Calculated properties

DFT-r2SCAN run on In₃Al₂N₅ (space group Imm2, No. 44) finished: a-axis length = 3.330 angstrom, length of lattice vector b = 17.04 angstrom, length of lattice vector c = 4.684 angstrom
DFT-r2SCAN run on Zr₈N₃O₂ (space group C2/m, No. 12) finished: a-axis length = 10.49 angstrom, length of lattice vector b = 6.534 angstrom, length of lattice vector c = 5.625 angstrom, theoretical density = 6.923 g/cm3, average distance from each atom to its closest neighbor = 2.265 angstrom, conventional unit cell angle β = 90.72 degrees
DFT-r2SCAN run on Pt₂Cu₅Ge (space group Pbam, No. 55) finished: a-axis length = 5.273 angstrom, length of lattice vector b = 10.51 angstrom, length of lattice vector c = 3.721 angstrom
DFT-HSE06 run on MgInGaTe4 (space group I-4) finished: a-axis length = 6.222 angstrom, length of lattice vector c = 12.32 angstrom
DFT-HSE06 run on tetragonal silver thiogallate, In_Ga, 10% In doping finished: a-axis length = 5.783 angstrom, length of lattice vector c = 10.55 angstrom, average nearest-neighbor distance at the 4-coordinate dopant site = 2.462 angstrom, relative variation of the volume per atom = 1.317 %
DFT-r2SCAN run on HgZn₃Te₄ (space group Pm, No. 6) finished: a-axis length = 7.234 angstrom, length of lattice vector b = 4.382 angstrom, length of lattice vector c = 7.617 angstrom
DFT-r2SCAN run on Pb₄Se₃Te (space group Cmmm, No. 65) finished: a-axis length = 8.853 angstrom, length of lattice vector b = 12.55 angstrom, length of lattice vector c = 4.436 angstrom
DFT-HSE06 run on thallium oxychloride (TlOCl), I_Cl in a sheet, 1 out of 8 finished: a-axis length = 3.708 angstrom, length of lattice vector b = 4.183 angstrom, geometric thickness (center to center of the outermost atoms) = 6.146 angstrom, average nearest-neighbor distance at the 2-coordinate dopant site = 2.882 angstrom, relative change in area per atom = 0.600 %
DFT-r2SCAN run on SnGe₂ (space group I4₁/amd, No. 141) finished: a-axis length = 4.226 angstrom, length of lattice vector c = 18.01 angstrom, theoretical density = 5.450 g/cm3, average distance from each atom to its closest neighbor = 2.554 angstrom, d_min (non-H atoms only) = 2.514 angstrom
DFT-r2SCAN run on SrAu₂ZnSn (space group I4̄m2, No. 119), Cu_Zn, 1 out of 5 finished: a-axis length = 4.413 angstrom, length of lattice vector c = 11.84 angstrom, average nearest-neighbor distance at the 4-coordinate dopant site = 2.800 angstrom, relative variation of the volume per atom = -0.564 %
DFT-r2SCAN run on Sc₂Ru₃In (space group Cmmm, No. 65) finished: a-axis length = 4.444 angstrom, length of lattice vector b = 13.52 angstrom, length of lattice vector c = 3.258 angstrom
DFT-r2SCAN run on Pt₂Sn₃ (space group P6₃/mmc, No. 194), Ag_Sn (10-fold site), 16.7% Ag doping finished: a-axis length = 4.255 angstrom, length of lattice vector c = 13.49 angstrom, average nearest-neighbor distance at the 10-coordinate dopant site = 3.010 angstrom, relative variation of the volume per atom = -2.011 %
DFT-r2SCAN run on MgScNi₄ (space group F4̄3m, No. 216), Co_Ni, 1 out of 16 finished: a-axis length = 6.797 angstrom, average nearest-neighbor distance at the 6-coordinate dopant site = 2.382 angstrom, relative variation of the volume per atom = 0.506 %
DFT-r2SCAN run on WRu₆Al₅ (space group Cmmm, No. 65) finished: a-axis length = 4.256 angstrom, length of lattice vector b = 12.71 angstrom, length of lattice vector c = 6.004 angstrom, theoretical density = 9.457 g/cm3, average distance from each atom to its closest neighbor = 2.587 angstrom, shortest interatomic contact = 2.577 angstrom
DFT-r2SCAN run on filled skutterudite SrRu₄Sb₁₂, Bi_Sb, 1 out of 24 finished: a-axis length = 9.372 angstrom, average nearest-neighbor distance at the 4-coordinate dopant site = 2.859 angstrom, relative variation of the volume per atom = 0.522 %
DFT-HSE06 run on 2H-YCuO₂ (space group P6₃/mmc, No. 194) finished: a-axis length = 3.527 angstrom, length of lattice vector c = 11.38 angstrom, theoretical density = 4.996 g/cm3, average distance from each atom to its closest neighbor = 1.934 angstrom, shortest interatomic contact = 1.819 angstrom [experimental value: a = 3.522, c = 11.42 Å (powder)]
DFT-r2SCAN run on 2H-cuprous aluminate (space group P6₃/mmc, No. 194), Te_Cu, 1 out of 8 finished: a-axis length = 2.841 angstrom, length of lattice vector c = 11.61 angstrom, average nearest-neighbor distance at the 2-coordinate dopant site = 2.097 angstrom, relative variation of the volume per atom = 2.487 %
DFT-PBEsol run on Bi2 K1 Nb1 O6 (space group C2/c), Rb-for-K substitution, 1 out of 4 finished: a-axis length = 10.78 angstrom, length of lattice vector b = 10.09 angstrom, length of lattice vector c = 6.256 angstrom, average nearest-neighbor distance at the 6-coordinate dopant site = 2.853 angstrom, relative variation of the volume per atom = 0.829 %
DFT-r2SCAN run on La₂TiIr₃Si₄ (space group C222, No. 21), Zn_Si (site 2 of 3), 1 out of 12 finished: a-axis length = 5.925 angstrom, length of lattice vector b = 5.924 angstrom, length of lattice vector c = 10.40 angstrom, average nearest-neighbor distance at the 4-coordinate dopant site = 2.539 angstrom, relative variation of the volume per atom = 0.376 %
DFT-r2SCAN run on Zr₃Zn₄Se (space group I4/mcm, No. 140), N_Se, 1 out of 4 finished: a-axis length = 7.336 angstrom, length of lattice vector c = 10.18 angstrom, average nearest-neighbor distance at the 6-coordinate dopant site = 2.393 angstrom, relative variation of the volume per atom = -2.531 %
DFT-r2SCAN run on RhFeNi₂O₆ (space group R3, No. 146), Pb_Rh, 1 out of 4 finished: a-axis length = 5.033 angstrom, length of lattice vector c = 13.61 angstrom, average nearest-neighbor distance at the 6-coordinate dopant site = 2.158 angstrom, relative variation of the volume per atom = 2.333 %
DFT-r2SCAN run on Ni₂AgIn (space group P6̄m2, No. 187) finished: a-axis length = 5.055 angstrom, length of lattice vector c = 8.858 angstrom
DFT-r2SCAN run on K2Cu2GeS4 (space group P2/c), Ca substituting for K (site 2 of 2), 1 in 8 finished: a-axis length = 7.089 angstrom, length of lattice vector b = 5.292 angstrom, length of lattice vector c = 11.15 angstrom, average nearest-neighbor distance at the 18-coordinate dopant site = 3.538 angstrom, relative variation of the volume per atom = -1.217 %
DFT-r2SCAN run on LiNbFeSn (space group F4̄3m, No. 216) finished: a-axis length = 6.119 angstrom
DFT-PBEsol run on A15 Nb₃Ir, Mn_Nb, 1 out of 24 finished: a-axis length = 5.094 angstrom, average nearest-neighbor distance at the 14-coordinate dopant site = 2.932 angstrom, relative variation of the volume per atom = -1.090 %
DFT-r2SCAN run on V₁₂Al₃Ge (space group Pmmm, No. 47) finished: a-axis length = 4.688 angstrom, length of lattice vector b = 4.749 angstrom, length of lattice vector c = 9.750 angstrom
DFT-r2SCAN run on Ir₃Si (space group I4/mcm, No. 140), Cd_Ir (12-fold site), 16.7% Cd doping finished: a-axis length = 5.386 angstrom, length of lattice vector c = 7.893 angstrom, average nearest-neighbor distance at the 12-coordinate dopant site = 2.760 angstrom, relative variation of the volume per atom = 4.379 %
DFT-r2SCAN run on Ti₃CrN₄ (space group Pmmm, No. 47), Mn_Ti (site 2 of 2), 1 out of 12 finished: a-axis length = 2.991 angstrom, length of lattice vector b = 4.210 angstrom, length of lattice vector c = 5.950 angstrom, average nearest-neighbor distance at the 6-coordinate dopant site = 2.153 angstrom, relative variation of the volume per atom = 0.248 %
DFT-r2SCAN run on Cu₂ZnGeTe₄ (space group I4̄, No. 82), Rh_Ge, 1 out of 4 finished: a-axis length = 6.024 angstrom, length of lattice vector c = 11.86 angstrom, average nearest-neighbor distance at the 4-coordinate dopant site = 2.555 angstrom, relative variation of the volume per atom = -1.133 %
r²SCAN+D3(BJ) run on CuSe2Cl (space group P21/c) finished: a-axis length = 7.676 angstrom, length of lattice vector b = 4.812 angstrom, length of lattice vector c = 11.32 angstrom, theoretical density = 4.578 g/cm3, average distance from each atom to its closest neighbor = 2.289 angstrom, conventional unit cell angle β = 116.9 degrees [experimental value: a = 7.683, b = 4.625 Å (X-ray diffraction, on the paper's own axes)]
DFT-PBEsol run on Ag₃Cu₂ (space group P3̄m1, No. 164) (remark: doubtful) finished: a-axis length = 4.212 angstrom, length of lattice vector c = 5.210 angstrom, average distance from each atom to its closest neighbor = 2.570 angstrom
DFT-r2SCAN run on CaMg₈Cu₄ (space group C2/m, No. 12) finished: a-axis length = 10.94 angstrom, length of lattice vector b = 9.535 angstrom, length of lattice vector c = 5.355 angstrom